Al2 As1 O8 V1 in #216 by HSE06+BSE => binding energy of the lowest direct exciton 1.401 eV, energy of the lowest bright exciton 3.720 eV, refractive index at 589 nm with excitons 2.013
Cl2 F1 H1 Sr2 in #115 by optPBE-vdW (remark: doubtful) => hole mass (harmonic mean over directions) 2.667 m_e
Al2 Mo1 Rh3 in #123 by DFT-HSE06 => calculated band gap 0.00 eV
ThSi2-type YSi2 in I41/amd, +1.5% biaxial strain in the (110) plane by r²SCAN+SOC => volume 19.6 Å³ per atom; vs experimental value: unstrained YSi2 (P6/mmm): volume = 17.71 Å³/atom (diffraction)
BeIn2SiN4 in I-42m by DFT-PBEsol => volume 11.6 Å³ per atom
COS in R3m, at 1.5 GPa by rVV10 (remark: without LO-TO splitting) => highest zone-center phonon 1959 cm⁻¹; vs experimental value: COS (R3m): highest zone-centre phonon = 2004 cm⁻¹ (film, 65 K, infrared transmission at normal incidence)
Ag1 Cu2 Mo1 in #25 by DFT-PBEsol => volume 13.9 Å³ per atom
ZrSnSSe3 in P3m1, at 2 GPa by vdW-DF (remark: without LO-TO splitting) => highest zone-center phonon 290 cm⁻¹
Ga2 Se2 Te1 in #166 by rVV10 => lowest optical phonon at the zone centre (negative if imaginary) -47.37 cm⁻¹
Ge7 Si1 in #115, -3% uniaxial strain parallel to [110] by DFT (LDA) => energy relative to the unstrained cell 6.016 meV/atom, uniaxial stress, positive in tension -2.678 GPa
tetragonal WO3 in P4/ncc, -2% biaxial strain in the (001) plane by DFT-r2SCAN => highest zone-centre vibration of the computed cell 1084 cm⁻¹, energy relative to the unstrained cell 6.807 meV/atom, mean in-plane stress, positive in tension -4.313 GPa
platinum digermanide (PtGe₂) in #58, -2% (001) biaxial strain by HISS => density of states within about 0.2 eV of the Fermi level 0.275 states/eV per atom, energy relative to the unstrained cell 15.14 meV/atom, mean in-plane stress, positive in tension -6.662 GPa
Cr2 Ni3 P3 Pd1 in #38 by DFT-PBEsol => calculated band gap 0.00 eV
F6 Sr1 V1 in #166, +1% (112̄0) biaxial strain by r²SCANh => calculated band gap 2.27 eV
C3 Ge1 Si4 in #215, at a pressure of 6 GPa by HSEsol => calculated band gap 0.00 eV
copper germanium sulfide (Cu₂GeS₃) in #44, +1.2% uniaxial strain parallel to [001] by DFT-r2SCAN (remark: without LO-TO splitting) => highest zone-center phonon 397 cm⁻¹
Ir1 Si2 in #58 by TM => density of states within about 0.2 eV of the Fermi level 0.314 states/eV per atom
Al2 Ga1 N4 Sc1 in #25 by DFT-r2SCAN => formation energy -1.40 eV per atom
Ni6 P4 Sc1 in #187 by DFT-PBEsol => density of states within about 0.4 eV of the Fermi level 0.521 states/eV per atom, shear modulus (Hill average) 74.26 GPa, Young's modulus (Hill average) 198.3 GPa, elastic constant C11 301.1 GPa, elastic constant C12 156.4 GPa, elastic constant C13 145.1 GPa
Bi1 In1 O3 in #148 by DFT-r2SCAN => calculated smallest direct gap 2.147 eV
Mo4 N6 V1 Zr1 in #146 by DFT-HSE06 => calculated band gap 0.00 eV
AgNCO in Cmcm, +1% biaxial strain in the (100) plane by MACE-MPA-0+D3(BJ) (machine-learned potential) (remark: doubtful: it relaxed to a cell whose proportions differ from the given one's by over 8%) => volume 15.6 Å³ per atom
ScSb3Se2Te4 in Pm by rVV10 => shear modulus (Hill average) 18.59 GPa, Young's modulus (Hill average) 46.59 GPa, Poisson's ratio (Hill average) 0.253
CsRbCaH4 in I4mm by PBEsol+D3(BJ) => electron effective mass 0.68 electron masses
N1 Ti3 in #167 by BLYP => formation energy -0.92 eV per atom
Ca3PBr3 in Pm-3m, -1.5% uniaxial strain along [001] by DFT (LDA) => volume 26.3 Å³ per atom
Cu2 In1 Sc1 in #71 by HSE12s => density of states within about 0.4 eV of the Fermi level 0.275 states/eV per atom
Au5 Hf1 in #189 by DFT-r2SCAN => density 18.02 g/cm³, mean distance to the nearest neighbour 2.857 Å, lattice constant a 5.015 Å, lattice constant c 4.921 Å, mean distance from the Hf site to its 12 nearest neighbours 2.923 Å
Cd1 S1 Sn4 Te4 in #160 by DFT-r2SCAN => volume 29.7 Å³ per atom
ZrSnSe4 in P2/m by SCAN+rVV10 => volume 26.6 Å³ per atom
Al1 N2 Sc1 in #123, -0.8% (001) biaxial strain by DFT-r2SCAN => energy relative to the unstrained cell 2.044 meV/atom, mean in-plane stress, positive in tension -3.897 GPa
C2 Ta3 in #166 by MACE-MPA-0 (machine-learned potential) => volume 12.7 Å³ per atom